Calculated properties

trigonal B₂NP [P3m1] was studied in r²SCAN (remark: doubtful: it includes the strain energy of another functional's geometry), where its formation energy per atom equals -0.3 eV atom⁻¹.

The (010) face of monoclinic Co₅NiRu [Cm] (6.3 Å thick) was studied in GGA-PBE, where its γ_surf equals 2.4 J m-2.

tetragonal As₂BiGa₃ [I4̄m2] was studied in LDA (remark: doubtful: it includes the strain energy of another functional's geometry), where its formation energy per atom equals -0.1 eV atom⁻¹.

Within SCAN, monoclinic Al₂GaInO₆ [Cm] (remark: doubtful: it includes the strain energy of another functional's geometry) is found to have an enthalpy of mixing ΔH_mix from the Cm end members GaAlO₃ and InAlO₃ of -30.65 meV/atom.

The (100) face of orthorhombic Al₂Ti [Cmmm] (3.9 Å thick) was studied in LDA, where its work function Φ equals 4.2 eV.

Within GGA-PBE, a Zn substitutional on Al in rhombohedral AlGaO₃ [R3̄] (with 25% zinc) is found to have a theoretical largest gap near EF of 3.111 eV and a theoretical HOMO-LUMO energy gap ΔEHL of 0.000 eV. Measurements on AlGaO3 (alloy, R-3c) find a band gap of 6.45 eV (film, XPS energy-loss onset).

Within r²SCAN, a Ga substitutional on Cd in tetragonal CdSe₂Sn [P4/mmm] (sublattice concentration 1/8) is found to have a lattice parameter along the a axis of 4.139 Å, a c-axis lattice parameter of 5.841 Å, a mean distance between the dopant and its 6 nearest neighbours of 3.027 Å and a ΔV/V (per-atom volumes) of -0.066 %.

The (100) face of tetragonal AsFeLi [P4/nmm] (3.8 Å thick) was studied in GGA-PBEsol, where its work function Φ equals 4.2 eV.